Sc4Zn3Al in R-3m by hybrid DFT (HSE06) -> calculated VBM–CBM gap 0.00 eV
Ba2Cd6BiSb in Amm2, in the Ba2In6BiSb lattice by DFT (PBEsol) -> calculated VBM–CBM gap 0.00 eV
FeCuZn6 in P4/mmm by hybrid DFT (HSE06) (remark: not the ground state) -> calculated VBM–CBM gap 0.00 eV
TaGa2Al3 in P-4m2 by DFT (r2SCAN) -> calculated VBM–CBM gap 0.00 eV
Ta4W2Ti3 in P-3m1, in the Ta4W2Mo3 lattice by HSE03 -> calculated VBM–CBM gap 0.00 eV
KLiSnS2 in C2/m, at p = 4 GPa by DD-RSH-CAM -> calculated VBM–CBM gap 3.16 eV
CdZn4S2Te3 in R3m, -0.8% biaxial strain in the (10-10) plane by DFT (r2SCAN) -> calculated VBM–CBM gap 0.87 eV
half-Heusler NbIrGe, uniaxial strain ε = -3% along [111] by r2SCAN50 -> calculated VBM–CBM gap 3.56 eV
In5AlN6 in P31m by evGW@r2SCAN -> calculated VBM–CBM gap 0.82 eV
CaMnBrCl5 in P1 by GW (G0W0@r2SCAN) -> calculated VBM–CBM gap 3.13 eV
Pt4SiGe in Imma by LDA (VWN) -> calculated VBM–CBM gap 0.00 eV
CsKAg2ZrS4 in P2, +2.4% biaxial strain in the (010) plane by DFT (PBEsol) -> calculated VBM–CBM gap 1.84 eV
HfRhPdSn in F-43m, on the lattice of HfRhNiSn by DFT-LDA -> calculated VBM–CBM gap 0.00 eV
K2CaMgAs2 in P-4m2 by vdW-DF3-opt1 -> calculated VBM–CBM gap 1.27 eV
Mn3Pt in R-3m by hybrid DFT (HSE06) -> calculated VBM–CBM gap 0.00 eV [measured: Mn3Pt (cubic L1_2, Pm-3m): band gap = 0 eV (metallic, no gap)]
FeRh2In in Fm-3m by PBEsol+SOC -> calculated VBM–CBM gap 0.00 eV
MgRhZn in Imma, on the lattice of MgAgZn by hybrid DFT (HSE06) -> calculated VBM–CBM gap 0.00 eV
Sc2PdAg in Fm-3m by N12-SX -> calculated VBM–CBM gap 0.00 eV
Hf3In in Pm-3n, at p = 6 GPa by HSEsol+SOC -> calculated VBM–CBM gap 0.00 eV
tetragonal HfO2 by vdW-DF-cx -> calculated VBM–CBM gap 4.57 eV [measured: HfO2 (amorphous): band gap = 5.7 eV (electron energy loss spectroscopy)]
NbP2 in C2/m by hybrid DFT (HSE06) -> calculated VBM–CBM gap 0.00 eV
NbRhGe in F-43m by RS-DDH -> calculated VBM–CBM gap 0.93 eV
PtCu2 in P-62m, in the NiCu2 lattice by hybrid DFT (HSE06) -> calculated VBM–CBM gap 0.00 eV
ZrV2S4Se2 in P-3m1, -2.25% biaxial strain in the (0001) plane by rVV10+SOC -> calculated VBM–CBM gap 0.00 eV
GeSc4STe6 in P-3m1 by hybrid DFT (HSE06) -> calculated VBM–CBM gap 0.59 eV
GaAl2P3 in I-4m2 by DD-PBE0 -> calculated VBM–CBM gap 2.15 eV
ordered Ta0.5Nb1.5Se in P4mm by BEEF-vdW -> calculated VBM–CBM gap 0.00 eV
AuAg2In in I-4m2 by LAK -> calculated VBM–CBM gap 0.00 eV
Mn2P in P4/nmm, in the Mn2As lattice by PBEsol+DMFT -> calculated VBM–CBM gap 0.00 eV [measured: unstrained Mn2P (P-62m): band gap = 0 eV (a metal, no gap)]
Mg3NF3 in Pm-3m by DFT-LDA -> calculated VBM–CBM gap 3.85 eV
Mo2TiS3Se3 in R3, on the lattice of Zr2TiS3Se3 by HSEsol -> calculated VBM–CBM gap 0.00 eV
Ti2TaC3 in P-3m1 by DFT (r2SCAN) -> calculated VBM–CBM gap 0.00 eV